Simulation summary

compound & symmetry & system & theory & remark & result & lab value \\
\hline
hexagonal ordered Zr0.5Hf0.5N & No. 187 & - & DFT-PBE & - & elastic stiffness c33 528.7 GPa; elastic stiffness c44 112.0 GPa; free-carrier plasma energy averaged over all directions 4.868 eV; Drude plasma frequency for light polarized in the basal plane 3.445 eV; c-axis Drude plasma frequency 6.882 eV; ρ × λ (directional average) 13.65 10⁻¹⁶ Ω m² & - \\
trigonal ordered Cd0.5Zn0.5S & No. 156 & -1.5% isotropic strain within the (0001) plane & DFT-PBE & - & cell length a 3.947 Å; cell parameter along the c axis 20.07 Å; crystallographic density Dx 4.450 g cm⁻³; average nearest-neighbor distance 2.411 Å; minimum distance from S to its nearest neighbors 2.342 Å; maximum first-shell S–neighbour separation r_max 2.547 Å & - \\
cubic Pb4SiIBr3 & No. 215 & in the unit cell of Ca4SiIBr3 & DFT (LDA) & - & average nearest-neighbor distance 2.870 Å; mean distance between the lead site and the 5 closest atoms 2.995 Å & - \\
GeSiO4 & Imm2 & - & DFT (r2SCAN) & - & cell length a 5.414 Å; unit-cell parameter b 8.881 Å; cell parameter along the c axis 9.362 Å; crystallographic density Dx 2.430 g cm⁻³; average nearest-neighbor distance 1.634 Å; minimum distance from O to its nearest neighbors 1.601 Å & - \\
cubic ordered Al0.75Ga0.25Sb & No. 215 & -2% isotropic strain within the (001) plane & DFT-PBEsol & - & energy relative to the unstrained structure 6.262 meV/atom; direction-averaged in-plane stress σip (positive for tension) -1.751 GPa & - \\
monoclinic SnPtS2Te2 & No. 10 & +0.75% isotropic strain within the (001) plane & DFT-PBEsol & - & strain perpendicular to the (001) plane -0.516 % & - \\
monoclinic Pd2NiPtGe4 & No. 6 & -3% isotropic strain within the (100) plane & DFT-PBEsol & - & maximum first-shell Ni–neighbour separation r_max 2.515 Å; strain perpendicular to the (100) plane 3.696 % & - \\
gallium antimonide & - & - & PET-OMat-S+D3(BJ) (machine-learned potential) & - & Voigt–Reuss–Hill shear modulus 30.75 GPa; Young's modulus E in the Hill approximation 76.18 GPa; elastic stiffness c11 76.79 GPa; elastic stiffness c12 34.56 GPa; elastic stiffness c44 39.55 GPa; isotropic Poisson ratio (VRH) 0.239 & shear modulus 34.2 GPa (isotropic average of measured elastic constants), Young's modulus 88 GPa (zincblende, isotropic polycrystal average), C11 88.5 GPa (single crystal, 298 K, adiabatic), C12 40.3 GPa (at 298 K, from ultrasonic wave velocities), C44 43.3 GPa (zincblende, single crystal), Poisson's ratio 0.31 (zincblende) \\
NaLaSn2O6 & Imm2 & at 12 GPa & PBEsol+D3(BJ) & doubtful: it includes the strain energy of another functional's geometry & H − H(P4/mmm) -65.44 meV/atom & - \\
tetragonal ZnCdAl & No. 99 & - & DFT-PBE & - & mean density of states in a window of roughly ±0.2 eV centred on EF 0.282 states/eV per atom; mean carrier speed at the Fermi energy 10.51 10⁵ m/s & - \\
monoclinic Ag2CrTa6O18 & No. 12 & - & PBE+U & - & magnetic moment per atom 0.1 μ_B/atom & - \\
hexagonal InB5N6 & No. 189 & P = 2 GPa & rev-vdW-DF2 & - & effective mass of electrons 0.33 m0 & - \\